crystal & symmetry & system & functional & result & lab value \\
\hline
CaMgZn4As4 & P-3m1 & - & DFT-r2SCAN & mean atomic volume 19.9 Å³ per atom & - \\
Li$_{2}$MgCd$_{3}$ & Cmmm & - & DFT-r2SCAN & volumetric mass density 5.48 g/cm3; atomisation energy per atom 1.55 eV/atom; Fermi-level density of states 0.292 per eV per atom & - \\
LiCa$_{2}$AgAs$_{2}$ & Pmc2$_{1}$ & - & DFT-r2SCAN & calculated bandgap energy 0.66 eV & - \\
RbTaO$_{2}$Cl$_{2}$ & P4/mmm & gap: HSE06, wavelength: 589, thickness: 500 & an independent-particle absorption spectrum (r²SCAN+rVV10, shifted to HSE06's gap) & Abbe number V$_{d}$ 22.9 & - \\
KAs$_{4}$O$_{6}$I & P6/mmm & - & r²SCAN+rVV10 & wavenumber of the lowest optical phonon at the Γ point 45 1/cm; highest Γ-point phonon frequency including LO–TO splitting 792 1/cm; minimum eigenvalue of the static dielectric tensor 7.14 & - \\
CuAl$_{2}$Ge$_{2}$As$_{5}$ & C2 & gap: HSE06, wavelength: 589, thickness: 500 & r²SCAN+rVV10 with independent particles and HSE06's gap, at long wavelengths & static refractive index in the independent-particle approximation 3.52; zero-frequency birefringence at the independent-particle level 0.038 & - \\
beta-HgS & F-43m & - & DFT-HSE06 & calculated bandgap energy 0.39 eV & HgS (F-43m): optical gap 0.54 eV (film, absorption edge from transmission and reflection) \\
BaZnSbP & Imm2 & - & DFT-r2SCAN & formation energy from the elements -0.82 eV/atom & - \\
Li2ZrSi2 & I4/mmm & - & DFT-PBE & mean atomic volume 15.8 Å³ per atom & - \\
CaF$_{2}$ & Pnma & - & DFT-r2SCAN & pressure derivative of the highest zone-centre vibrational frequency 4.62 cm⁻¹ per GPa; mode Grüneisen parameter of the highest-frequency zone-center phonon 0.92; pressure coefficient of the highest-frequency Raman-active mode 6.89 cm⁻¹ per GPa; smallest zone-centre mode Grüneisen parameter γ$_{i}$ (ω > 50 cm⁻¹) 0.14; bulk modulus under hydrostatic pressure 85 GPa; frequency of the highest optical mode at q = 0 neglecting LO–TO splitting 426 1/cm & CaF2 (fluorite, Fm-3m): highest zone-centre phonon 323 cm⁻¹ (single crystal, 300 K, Raman spectroscopy) \\
Na$_{7}$Zn$_{3}$Cl$_{13}$ & P6$_{3}$ & - & DFT-r2SCAN & static dielectric constant 6.3 & - \\
BiBr$_{3}$ & R$\bar{3}$ & - & r²SCAN+D4 & minimum VB1–VB2 splitting over states near the VBM 0.05 eV; minimum eigenvalue of the hole effective-mass tensor 3.98 m_0; highest hole effective mass in any crystal direction 4.46 m_0; VB1–VB2 splitting at the VBM 0.38 eV; average in-plane hole effective mass 3.98 m_0 & - \\